| Compound | Space group | Case | experimental value | Theory | Result |
|---|---|---|---|---|---|
| tetragonal thallium aluminum sulfide (TlAlS₂) | I4/mcm, no. 140 | - | - | DFT (r2SCAN) | magnetization M 0.00 μB per atom |
| tetragonal zirconium vanadium arsenide (Zr₃V₂As₃) | P4/nmm, no. 129 | - | - | r2SCAN+rVV10 | density ρ 7.21 g/cm³; energy relative to the most stable decomposition products 25 meV per atom; cohesion energy 5.68 eV atom⁻¹; Fermi-level density of states 0.44 per eV per atom |
| tetragonal zirconium sulfide (ZrS) | P4/nmm, no. 129 | - | volume 19.88 Å³/atom (diffraction) | DFT (PBE) | mean atomic volume 18.0 Å^3/atom |
| post-anneal Si (35 nm layer with [P] = 1×10²¹ cm⁻³, substrate [In] = 1×10¹⁸ cm⁻³, T = 1250 °C, t = 0.0015 s) | - | - | - | VASP (LDA) | sheet rho 126 Ω/sq; surface concentration of electrically active dopant 44.4 10¹⁹ cm⁻³ |
| triclinic cesium zirconium tin fluoride (CsZrSnF₇) | P1̄, no. 2 | - | - | DFT (r2SCAN) | magnetization M 0.00 μB per atom |
| H₂N-Si-CH₂-Si-CCH dimer structure | - | - | - | Quantum ESPRESSO (PBE, equivalent core) | left-atom Si 2p core level shift 0.69 eV; Si 2p chemical shift for the right-hand atom 0.86 eV |
| WSe₂:Ta ([Ta] = 10^20.65 cm⁻³, growth temperature 500 °C, anion share 0.6) | - | - | - | VASP (PBEsol with hybrid band edges) | base-10 logarithm of the hole concentration per cm³ 20.65; acceptor energy level 0.158 eV; dopant supersaturation 0.215 eV |
| AlB2-type ThAl₂ | - | - | volume 23.13 Å³/atom (diffraction) | DFT (PBE) | mean atomic volume 23.4 Å^3/atom |
| orthorhombic yttrium aluminum germanide (Y₂AlGe) | Amm2, no. 38 | (001) facet | - | DFT (PBE) | specific surface energy 0.90 J/m² |
| hexagonal lanthanum rhodium boride (LaRh₃B₂) | P6/mmm, no. 191 | - | - | DFT (r2SCAN) | magnetization M 0.00 μB per atom |
| tetragonal ordered Ca₁₃Te₀.₅S₁₃.₅ | I4/mmm, no. 139 | - | - | DFT (r2SCAN) | density ρ 2.68 g/cm³; energy relative to the most stable decomposition products 40 meV per atom; cohesion energy 4.85 eV atom⁻¹ |
| triclinic Tl(AsF₆)F₂ | P1, no. 1 | - | - | hybrid DFT (HSE06) | theoretical smallest valence-to-conduction band separation at the same k-point 3.96 eV |